formula  space group  case  lab value  method  remark  result
V2TiC2  Immm, no. 71  -  -  LAK  doubtful: it includes the strain energy of another functional's geometry  heat of formation -0.70 eV/atom
antiperovskite Ca3SnO  Pm-3m  +0.75% biaxial strain in the (110) plane  unstrained Ca3SnO (Pm-3m): volume 22.59 Å³/atom (diffraction)  HSE06 hybrid DFT  -  V/N 22.8 Å^3/atom
CoMn2Cr  Fm-3m, no. 225  -  -  rSCAN  doubtful: the run may have ended in a false, metastable or unconverged electronic or spin state  magnetic moment per atom 2.82 μB per atom
Pt2TaS3Se3  Cm, no. 8  -  -  PET-MAD-S 1.6 (machine-learned potential)  doubtful: it includes the strain energy of another functional's geometry  heat of formation -0.64 eV/atom
CuNi5  P-6m2, no. 187  -  -  r2SCAN meta-GGA  -  magnetic moment per atom 0.57 μB per atom
Co4RuNb  F-43m, no. 216  (111) in-plane biaxial strain of +1.5%  -  PBEsol+DMFT  -  largest paramagnetic-state d-shell local moment at long times 0.599 μ_B; instantaneous d-shell moment (maximum over sites) 1.742 μ_B; quasiparticle mass renormalization 1.726
CoNbNO  P4/nmm, no. 129  -  -  DFT-LDA  -  density of states within about 0.2 eV of the Fermi energy 0.406 states/eV per atom
Ba2AuAg3Ge4  P-4m2  at 1.5 GPa  -  r2SCAN meta-GGA  -  unit-cell parameter a 4.586 Å; c 10.71 Å; density ρ 8.001 g/cm3; average nearest-neighbour interatomic distance 2.825 Å; minimum first-shell distance around Au 2.660 Å; longest Au–X distance (X = first-shell neighbor) 2.660 Å
Ag5F4Cl  I4/m, no. 87  -  -  r2SCAN meta-GGA  -  V/N 15.9 Å^3/atom
Cr2Lu2C3  C2/m, no. 12  (100) in-plane biaxial strain of +1.6%  -  r2SCAN meta-GGA  -  strain energy Es 4.669 meV atom⁻¹; average in-plane stress (tensile positive) 3.804 GPa
Pt3CoY2Si4  P-4m2, no. 115  -  -  r2SCAN meta-GGA  -  calculated energy gap 0.00 eV
Al3In4P5As2  R3m, no. 160  -  -  BLYP+D3  doubtful: it includes the strain energy of another functional's geometry  heat of formation -0.53 eV/atom